{"compound": "La2NiRuO6", "space_group": "P21/c", "method": "DFT-PBEsol", "volume per atom [A^3/atom]": 12.0, "experimental value": "volume 12.28 Å³/atom (diffraction)"}
{"compound": "BaAg3Sn", "space_group": "I4mm", "method": "DFT-r2SCAN", "volume per atom [A^3/atom]": 26.1}